| compound | space group | case | experiment | method | remark | computed band-gap energy [eV] |
|---|---|---|---|---|---|---|
| Al₃InAs₃P | Amm2 | shear strain of +4.5% between the [100] and [001] directions | - | hybrid DFT (HSE06) | - | 1.6 |
| Co-Ag-Al compound Co₂Ag₃Al₂ | C2/m | biaxially strained by -0.8% in the (001) plane | - | WC | - | 0.0 |
| HfTi₂Cr₂N₅ (hafnium titanium chromium nitride) | R3m | R3m-ordered, unlike-pair fraction 10% | - | HSEsol | not the ground state | 0.0 |
| CI2Se4 | Pna21 | at 6 GPa | - | DFT-LDA | - | 1.0 |
| Ru-Pt-Ni compound Ru₆PtNi₂ | P-3m1 | under 3 GPa | - | HISS | - | 0.0 |
| C₂Cl₄N₃P | Cmcm | under 4 GPa | - | HSE06+D3(BJ) | - | 4.5 |
| Zr₃ScS₄ (zirconium scandium sulfide) | Pm-3m | - | - | hybrid DFT (HSE06) | - | 0.0 |
| cubic inverse perovskite Ca₃GeO | - | - | Ca3GeO (Imma): optical gap 0.8 eV (from a Tauc plot for a direct gap, at room temperature, by diffuse reflectance, on a pressed powder) | hybrid DFT (HSE06) | - | 0.6 |
| Ru-Cu-Co compound Ru₃Cu₂Co₂ | C2/m | cell parameters taken from Ru₃Rh₂Co₂ | - | DFT (PBEsol) | - | 0.0 |
| cubic perovskite RbPbCl3 | Pm-3m | - | - | hybrid DFT (HSE06) | - | 2.8 |
| Ba₂SrI₆ (barium strontium iodide) | P-62m | - | - | r²SCAN+D3(BJ) | - | 3.2 |
| RbGeTe₂ | I4/mcm | - | - | hybrid DFT (HSE06) | - | 0.0 |
| SrY₂S₃ (strontium yttrium sulfide) | Immm | - | - | WC | - | 0.0 |
| Cs2AuBi | Cmcm | - | - | WC | - | 0.8 |
| Cr3Si-type RhNb₃ | - | - | band gap 0 eV (a metal, no gap) | HSEsol | - | 0.0 |
| Ge₅Te₆ | R-3m | biaxially strained by +2% in the (0001) plane | - | rSCAN | - | 0.0 |